Calculations on the neutral H vacancy in Ba$_{3}$CaH$_{8}$ (Pm$\bar{3}$m) (48 atoms per supercell, pure elements as reference) with GGA-PBE yield a formation energy of 0.20 eV. Calculations on the (110) surface plane of LiPd$_{2}$Sb (Fm$\bar{3}$m) (film 6.8 angstroms in thickness) with WC yield a work function of 4.14 eV. With BLYP, we obtain for the neutral Hg vacancy in Mg$_{6}$HgSn (P4/mmm) (32-atom supercell) a density of states within about 0.4 eV of the Fermi level of 0.384 states/eV per atom. With RPBE, we obtain for the (11$\bar{2}$0) surface plane of rhombohedral lanthanum gallium oxide (film 11.2 angstroms in thickness) an ionization energy of 5.84 eV. With DFT-LDA, we obtain for the (11$\bar{2}$0) surface plane of ScAlN$_{2}$ (R$\bar{3}$m) (film 4.5 angstroms in thickness) a work function of 3.97 eV. With r²SCAN, we obtain for the (100) surface of Al2NP (P-4m2) (16.0 Å film) an ionization energy of 5.00 eV. With SevenNet-l3i5+D3(BJ) (machine-learned potential), we obtain for TiHfO4 (Pmn21) a volume of 18.8 Å³/atom. With GGA-PBEsol, we obtain for InAl$_{3}$P$_{4}$ (I$\bar{4}$2m) a volume of 21.5 Å³/atom. With HSE06@PBE, we obtain for SnGeSTe (Cm) a calculated band gap of 0.68 eV. With GGA-PBE, we obtain for the (0001) surface plane of corundum-type gallium sesquioxide (film 4.5 angstroms in thickness) a calculated band gap of 2.22 eV. In the lab, bulk Ga2O3 (α, corundum, R-3c) shows a band gap of 5.1 eV. With MACE-MPA-0 (machine-learned potential), we obtain for substitutional Cl on the N site (site 2 of 2) in Hf$_{2}$TiN$_{3}$ (C2/m) (1 in every 15 substituted) a substitution energy of 4.38 eV. Calculations on a freestanding sheet of SnSSe (Pm) (2L) with r2SCAN+D3(BJ) yield a hole mass (harmonic mean over directions) of 0.357 m_e. Calculations on the neutral S vacancy (site 3 of 3) in ZrSnS$_{3}$Se (P3m1) (24 atoms per supercell, pure elements as reference) with PBE+D3(BJ) yield a formation energy of 1.83 eV. Calculations on the (0001) surface of hcp Ag (P63/mmc) (9.5 Å film) with WC yield a calculated band gap of 0.00 eV. As measured, bulk Ag (Fm-3m) has a band gap of 0 eV (a metal, no gap). With GGA-PBEsol, we obtain for the (110) surface of RuCoZnGe (F-43m) (4.1 Å film) a work function of 4.81 eV. With GGA-PBE, we obtain for the neutral N vacancy (site 1 of 4) in InGa$_{3}$N$_{4}$ (P3m1) (32-atom supercell) (remark: doubtful) a net spin moment of the cell of 0.171 μB and a largest spin moment on one atom of 0.016 μB. With GGA-PBEsol, we obtain for HfVO$_{4}$ (Cmmm) a lattice constant a of 6.527 Å, a lattice constant b of 6.590 Å, a lattice constant c of 3.080 Å, a density of 7.356 g/cm³, a mean distance to the nearest neighbour of 1.951 Å and a shortest distance between two atoms of 1.911 Å. Calculations on a freestanding sheet of GeSb$_{2}$SeTe$_{3}$ (R3m) (2L) with GGA-PBE (remark: doubtful: the k-points may have missed a band edge, or a crossing of bands) yield an ionization energy of 4.32 eV. Calculations on a freestanding sheet of O1-nickel(IV) oxide (number of layers: 1) with DFT-LDA yield an electron affinity of 7.38 eV. With MACE-MPA-0 (machine-learned potential), we obtain for Ni$_{2}$TiSnO$_{6}$ (R3) an elastic constant C44 of 79.19 GPa. Calculations on the (010) surface plane of Fe$_{2}$GaN$_{3}$ (Imm2) (film 14.2 angstroms in thickness) with PET-OMat-S (machine-learned potential) yield a surface energy of 1.52 J/m2. Calculations on the (101) surface plane of LaBiOSe$_{2}$ (P4/nmm) (film 7.9 angstroms in thickness) with r²SCAN (remark: doubtful: it includes the strain energy of another functional's geometry) yield a surface energy of 0.62 J/m2. Calculations on the (110) surface plane of rutile germanium(IV) oxide (P4$_{2}$/mnm) (film 15.9 angstroms in thickness) with HSE06@PBE yield an ionization energy of 9.19 eV. With GGA-PBE, we obtain for substitutional Al on the Li site (next to 4 Ag and 4 Li) in Li$_{4}$Ag$_{2}$PbBi (R3m) (1 in every 16 substituted) a density of states within about 0.4 eV of the Fermi level of 0.172 states/eV per atom.